Computed values

CaCdSn₂O₆ (Imm2) by HSE => calculated energy gap 3.2 eV
YNbO₄ (P2/c) by HSE => calculated energy gap 5.1 eV; vs experiment: YNbO4 (monoclinic fergusonite, C2/c): band gap 4.55 eV (powder, UV-vis diffuse reflectance)
β-Rb₂C₂O₄ by HSE => calculated energy gap 4.8 eV
NaAlSiS₄ (I222) by an optimally tuned hybrid => calculated energy gap 5.6 eV
SnClF (Pnma) by HSE => calculated energy gap 4.3 eV
Zn₅SeS₄ (Imm2) by HSE => calculated energy gap 2.9 eV
GeSi₅P₄ (Imm2) by DD-r²SCANH with spin-orbit coupling => calculated energy gap 1.5 eV
ZrTiN₂I₂ (Pmm2) by HSE => calculated energy gap 1.3 eV